compound & space group & case & theory & calculated band gap [eV] & measured \\
\hline
(11-20)-oriented rhombohedral La2PtAl surface & R3m & 11.3 Å slab & r2SCAN+rVV10 & 0.00 & - \\
triclinic Fe2Co3Pt3Ni4 & P-1 & - & HSE06 & 0.00 & - \\
hexagonal VCo6Ge6 & P6/mmm & - & GGA-PBEsol & 0.00 & - \\
(110)-oriented tetragonal BeGeSb2 surface & I-42d & 4.1 Å slab & HISS & 1.16 & - \\
(110)-oriented tetragonal Pt2Au surface & I4/mmm & 7.9 Å slab & HSEsol & 0.00 & - \\
(11-20)-oriented trigonal KLi2LuSb2 surface & P-3m1 & 11.5 Å slab & HSEsol & 1.24 & - \\
Mn2ZrGe2 & - & (100) film, about 8 Å thick (on the ordered crystal's own axes), with Fe for the outermost Mn & r²SCAN & 0.00 & - \\
(110)-oriented tetragonal IrRh2Pt surface & P4/mmm & 9.6 Å slab & r2SCAN+SOC & 0.00 & - \\
monoclinic LiGaSTe & Cc & - & vdW-DF3-opt2 & 2.00 & - \\
Ti6CO2 & Pnnm & (001) surface, 4.4 Å film & HISS & 0.00 & - \\
(111)-oriented cubic Te surface & Pm-3m & 9.1 Å slab & GGA-PBEsol & 0.00 & bulk Te (hexagonal, P3121): band gap = 0.33 eV \\
(100)-oriented orthorhombic Sc2Pt5Zn surface & Pbam & 13.9 Å slab & HSE06 & 0.00 & - \\
tetragonal DyNi2P2 & I4/mmm & - & OFR2 & 0.00 & - \\
rhombohedral Cs4HgP2 & R-3m & - & r²SCAN & 1.04 & - \\
ZnV2O6 & C2 & - & HSE06 & 4.08 & optical gap = 2.09 eV (from a Tauc plot for an indirect gap, at an unstated temperature, by diffuse reflectance, on a powder) \\
(11-20)-oriented rhombohedral Eu2PBr surface & R-3m & 4.2 Å slab & GGA-PBEsol & 0.16 & - \\
(110)-oriented cubic Hf2RuRh surface & Fm-3m & 9.1 Å slab & HSE06 & 0.00 & - \\
Cs2RuCl6 & Fm-3m & (110) surface, 14.3 Å film & r²SCAN & 0.19 & - \\
(111)-oriented cubic AuAg3In8 surface & Pm-3m & 3.8 Å slab & r²SCAN & 0.00 & - \\
CoGa2 & Cmcm & (001) surface, 12.1 Å film & HISS & 0.00 & - \\
CsRb3OBr2 & Immm & - & vdW-DF3-opt1 & 0.22 & - \\
(110)-oriented tetragonal MoRh4 surface & I4/m & 8.5 Å slab & HSE06 & 0.00 & - \\
(110)-oriented tetragonal Sc2TiRh3 surface & P4/mmm & 8.8 Å slab & GGA-PBEsol & 0.00 & - \\
monoclinic LaSc3I4Br4 & Cm & - & vdW-DF-C09 & 0.00 & - \\